GGA-PBEsol run on AsGaInSb [P2221, orthorhombic], (110) surface plane, 8.6 Å film finished: theoretical minimum vertical band gap = 0.877 eV
HISS run on As2In5P2Sb [Cm, monoclinic] finished: theoretical minimum vertical band gap = 0.753 eV
HSE06+D3 run on BiISe [P21/m, monoclinic], 2D sheet, 1 layer finished: theoretical minimum vertical band gap = 2.684 eV, reciprocal of the direction-averaged inverse hole effective mass = 0.827 m0; vs observed: BiISe (Pnma): smallest direct gap = 1.39 eV (film, room-temperature photoluminescence peak)
r²SCAN run on Cu2HgSiSeTe3 [Cm], (010) surface, 8.5 Å film (remark: doubtful: the cells may differ in a second way, such as a distortion that only some of them made, so their differences needn't come from the stated change) finished: theoretical minimum vertical band gap = 1.312 eV
HISS run on alpha-O2Te, (101) surface plane, 8.1 Å film finished: theoretical minimum vertical band gap = 3.994 eV; vs observed: bulk O2Te (alpha-O2Te (paratellurite), P41212): smallest direct gap = 3.79 eV (powder, diffuse reflectance spectroscopy)
WC run on scheelite LuO4V, (101) surface plane, 9.0 Å film finished: theoretical minimum vertical band gap = 3.094 eV; vs observed: bulk LuO4V (I41/amd): band gap = 3.8 eV (single crystal)
r²SCAN run on F6HHgLi2 [C2/m, monoclinic], (100) surface plane, 11.2 Å film (remark: doubtful: the gap is so narrow that the bands may be crossed or inverted) finished: theoretical minimum vertical band gap = 0.048 eV
HSE06+D3 run on ZrS2 [R-3m], sheet, 2 layers finished: theoretical minimum vertical band gap = 2.593 eV, reciprocal of the direction-averaged inverse hole effective mass = 0.274 m0
HSE12 run on CdMgSSe [Pm, monoclinic] finished: theoretical minimum vertical band gap = 2.830 eV
HISS run on Fr2I4Sn [I4/mmm, tetragonal], (100) surface plane, 6.1 Å film finished: theoretical minimum vertical band gap = 2.527 eV
r2SCAN+D3(BJ) run on AuSe3SrY [P21/m, monoclinic], (010) surface plane, 10.2 Å film finished: theoretical minimum vertical band gap = 1.613 eV
HSE06+D3(BJ) run on BiHO6Se2 [Cmc21, orthorhombic], 2D sheet, 1 layer finished: theoretical minimum vertical band gap = 5.130 eV
LDA run on CdHg4SSe4 [I-4m2], (100) surface, 6.4 Å film finished: theoretical minimum vertical band gap = 0.757 eV
HSE06+D3 run on Mo2Se3Te [C2/m, monoclinic], 2D sheet, 2 layers finished: theoretical minimum vertical band gap = 1.803 eV; vs observed: Mo2Se3Te (alloy, P63/mmc): optical gap = 1.42 eV (1 layer, photoluminescence peak)
HSE06+D3(BJ) run on Bi2Sb2Sc2Te9 [Cm, monoclinic], 2D sheet, 1 layer finished: theoretical minimum vertical band gap = 1.556 eV
HSE run on As2BIn2P [Imm2, orthorhombic], (100) surface plane, 7.6 Å film finished: theoretical minimum vertical band gap = 0.790 eV
HSE run on KLaS2 [R-3m] finished: theoretical minimum vertical band gap = 3.825 eV
HSE run on AlAs3Ga2 [Cc, monoclinic], (010) surface plane, 10.4 Å film finished: theoretical minimum vertical band gap = 1.962 eV
HSE run on CdMg2O4Zn [I-42m, tetragonal], (100) surface plane, 7.1 Å film finished: theoretical minimum vertical band gap = 0.799 eV
HSEsol run on HfMg3N6Ti2 [C2/m, monoclinic], (010) surface plane, 9.2 Å film finished: theoretical minimum vertical band gap = 2.262 eV
r²SCAN run on MoN2Zn [P63/mmc, hexagonal], (11-20) surface plane, 4.3 Å film finished: theoretical minimum vertical band gap = 0.479 eV
r2SCAN-L run on HfSe3TeZr [C2/m, monoclinic], 2D sheet, 2 layers finished: theoretical minimum vertical band gap = 0.230 eV
AM05 run on scheelite-type NaO4Re, (101) surface plane, 9.8 Å film finished: theoretical minimum vertical band gap = 3.870 eV
rMS-RPBEl run on Al5P2Sb3 [R3m, rhombohedral] finished: theoretical minimum vertical band gap = 0.806 eV
GGA-PBEsol run on Mg5STe4 [I-4m2, tetragonal] finished: theoretical minimum vertical band gap = 2.140 eV
LDA run on CdI2 [R-3m, rhombohedral], 2D sheet, 3 layers finished: theoretical minimum vertical band gap = 2.480 eV; vs observed: CdI2 (P63mc): smallest direct gap = 3.8 eV (at an unstated temperature, by optical reflectivity, on a single crystal)
optB88-vdW run on Hf3N4 [R-3m, rhombohedral], (10-11) surface plane, 14.6 Å film finished: theoretical minimum vertical band gap = 1.625 eV; vs observed: bulk Hf3N4 (cubic (c-Hf3N4), I-43d): band gap = 1.8 eV
r²SCAN run on Ba2YTaO6 [I4/m], (100) surface, 8.9 Å film finished: theoretical minimum vertical band gap = 3.944 eV; vs observed: bulk Ba2YTaO6 (Fm-3m): band gap = 4.6 eV (powder, diffuse reflectance)
HSE run on AgInSe2 [R-3m], (11-20) surface, 3.9 Å film finished: theoretical minimum vertical band gap = 3.301 eV; vs observed: bulk AgInSe2 (chalcopyrite, I-42d): band gap = 1.24 eV (300 K)
HISS run on BrRhTe [P3m1, trigonal] finished: theoretical minimum vertical band gap = 2.518 eV, reciprocal of the direction-averaged inverse hole effective mass = 0.993 m0
LDA run on Sb3Sc2Y [I4/mmm, tetragonal], (100) surface plane, 4.2 Å film finished: theoretical minimum vertical band gap = 0.899 eV
HSEsol run on Ag2F8PdSn [P-1, triclinic], (110) surface plane, 3.7 Å film finished: theoretical minimum vertical band gap = 3.210 eV